According to r2SCAN+D3(BJ), orthorhombic NdS3 (neodymium sulfide) in Cmcm, #63 (external pressure of 2 GPa) has a DOS within ~0.2 eV of EF of 1.128 states/eV per atom, a near-EF spin polarization of 85.67 % and a largest atomic spin magnetic moment of 2.722 μ_B. According to WC, FeNbGe2 in Pmmn (spins parallel) has a largest atomic spin magnetic moment of 2.511 μ_B. According to r2SCAN, tetragonal LaY4Cd5 intermetallic in P4/mmm, #123 (cell parameters taken from LaY4In5) has a computed band gap of 0.00 eV. According to SevenNet-0 (machine-learned potential), Ti5Pb3 in P63/mcm has an E_f of -0.03 eV atom⁻¹. At the PBEsol level, TiC in P63/mmc shows a DOS within ~0.2 eV of EF of 0.259 states/eV per atom, a ⟨vF⟩ of 4.332 10⁵ m/s, an isotropic shear modulus μ (Hill approximation) of 144.5 GPa, a modulus of elasticity (Hill average) of 361.9 GPa, a total energy with respect to the NaCl-type structure of 462.5 meV per atom and a ν_VRH of 0.252. As measured, TiC (Fm-3m) has a shear modulus of 192.9 GPa (isotropic average) and a Young's modulus of 460 GPa (293 K). As measured, TiC (face centered cubic, Fm-3m) has a Poisson's ratio of 0.19. According to GAM, trigonal Cd3Mg3S4Se2 in P3m1, #156 (ε_biax = -1.5% in the (0001) plane) has an atomic volume of 25.9 A^3/atom. According to r2SCAN, MgZrZn in P4/nmm (+4.5% shear strain between [100] and [001]) has a DOS within ~0.2 eV of EF of 0.520 states/eV per atom, a strain energy of 7.710 meV per atom and a tangential stress of 2.818 GPa. At the HSE06+D3(BJ) level, orthorhombic TaSe5 (tantalum selenide) in Cmcm, #63 (external pressure of 1.5 GPa) shows a DOS within ~0.4 eV of EF of 0.258 states/eV per atom. At the HSE06+D3 level, C4H9N in P21/c (+6.75% shear strain between [100] and [010]) (remark: doubtful: the cell may not be fully relaxed) shows a computed band gap of 5.60 eV. According to BLYP+SOC, rhombohedral SbNiF6 in R-3, #148 (external pressure of 4.5 GPa) has a DOS within ~0.2 eV of EF of 0.298 states/eV per atom, a largest atomic spin magnetic moment of 1.487 μ_B and a largest magnitude of the atomic orbital moment μL of 0.124 μ_B. At the PBEsol level, tetragonal Zn2SiO4 in I-42d, #122 shows a length of lattice vector a of 7.033 Å, a c of 6.437 Å, a D_calc of 4.648 g/cm^3, a mean nearest-neighbor separation of 1.737 Å, a smallest first-neighbour distance of zinc of 1.960 Å and a maximum distance from Zn to its first-shell neighbors of 1.964 Å. As measured, Zn2SiO4 (I-42d) has a = 7.007, c = 6.464 Å (diffraction structure refinement). As measured, Zn2SiO4 (willemite, R-3) has a density of 4 g/cm³ (specific gravity). At the MACE-MPA-0 (machine-learned potential) level, cubic LuBi intermetallic in Pm-3m, #221 shows an atomic volume of 27.9 A^3/atom. At the PET-MAD-S 1.6 (machine-learned potential) level, Sr4PbSnS6 in C2/m shows an E_f of -1.85 eV atom⁻¹. At the AM05 level, tetragonal Rh6CoNiAl8 intermetallic in I4/mmm, #139 (ε_biax = +1.5% in the (001) plane) shows a DOS within ~0.4 eV of EF of 0.386 states/eV per atom. According to PBEsol, NbWCN in Pm (-0.5% biaxial strain in the (001) plane) has an atomic volume of 12.6 A^3/atom. According to rMS-RPBEl, Pt2Al3 in P-3m1 has a DOS within ~0.2 eV of EF of 0.174 states/eV per atom. At the PBEsol level, cubic ScSb (scandium antimonide) in P213, #198 shows a longitudinal sound speed in the polycrystalline material of 4.604 km s⁻¹, a transverse acoustic velocity vT in polycrystalline form of 2.548 km s⁻¹ and a Debye temperature derived from elastic moduli of 298.2 K. At the rev-vdW-DF2 level, trigonal ReW2S4Te2 in P3m1, #156 shows a DOS within ~0.2 eV of EF of 0.248 states/eV per atom. According to PET-OMat-S (machine-learned potential), tetragonal Hf2RuPdP2 (hafnium ruthenium palladium phosphide) in P-4m2, #115 has a stiffness matrix element C44 of 67.63 GPa, a ν_VRH of 0.334, a longitudinal sound speed in the polycrystalline material of 4.678 km s⁻¹, a transverse acoustic velocity vT in polycrystalline form of 2.333 km s⁻¹ and a Debye temperature derived from elastic moduli of 298.1 K. At the r2SCAN level, AuAg4Zn4 in I4/mmm shows a stiffness matrix element C33 of 107.0 GPa, a stiffness matrix element C44 of 54.23 GPa, a ν_VRH of 0.413, a longitudinal sound speed in the polycrystalline material of 3.609 km s⁻¹, a transverse acoustic velocity vT in polycrystalline form of 1.388 km s⁻¹ and a Debye temperature derived from elastic moduli of 186.7 K. According to PBEsol, monoclinic Rh2FeSe6 (rhodium iron selenide) in C2/m, #12 has an E_f of -0.44 eV atom⁻¹. According to PET-OMat-S (machine-learned potential), hexagonal Mn2Ge (manganese germanide) in P63/mmc, #194 (under uniaxial strain of -1% in the [0001] direction) has an atomic volume of 12.8 A^3/atom. At the PET-OMat-S (machine-learned potential) level, rhombohedral PdCu2In2 intermetallic in R-3m, #166 (remark: without LO-TO splitting) shows an ω_max(Γ) of 169 cm^-1. According to r2SCAN, orthorhombic RhNiAgIn3 intermetallic in Amm2, #38 has a computed band gap of 0.00 eV. According to mBEEF, tetragonal Ca4Bi2O (calcium bismuth oxide) in I4/mmm, #139 has a computed minimum direct band gap of 1.430 eV. According to WC, orthorhombic TiNbSb (titanium niobium antimonide) in Pnma, #62 (remark: doubtful: it includes the strain energy of another functional's geometry) has an energy per atom referenced to the I4mm structure of -15.75 meV per atom. According to r2SCAN, Hf3IrPdIn3 in P-6 (+1% biaxial strain in the (11-20) plane) has a DOS within ~0.2 eV of EF of 0.357 states/eV per atom and a ⟨σ∥⟩ (tension positive) of 1.865 GPa. At the rev-vdW-DF2 level, monoclinic W3CrO12 (tungsten chromium oxide) in Cm, #8 (external pressure of 15 GPa) (remark: doubtful) shows a hole effective mass mh* harmonically averaged over directions of 1.546 m0. According to EAM (force field), tetragonal W2CoPt9 intermetallic in P4/mmm, #123 has an atomic volume of 15.2 A^3/atom. At the HISS level, HfMnAu6 in C2/m (+1.2% uniaxial strain along [010]) shows a DOS within ~0.2 eV of EF of 0.255 states/eV per atom, a near-EF spin polarization of 4.82 %, a largest atomic spin magnetic moment of 4.681 μ_B, a strain energy of 0.560 meV per atom and a uniaxial stress σ (positive in tension) of 0.827 GPa. At the WC level, cubic Ni2GeS4 in Fd-3m, #227 shows a DOS within ~0.4 eV of EF of 0.656 states/eV per atom. According to PET-MAD-S 1.6 (machine-learned potential), tetragonal TaAgZn6 intermetallic in P4/mmm, #123 has an E_f of -0.02 eV atom⁻¹.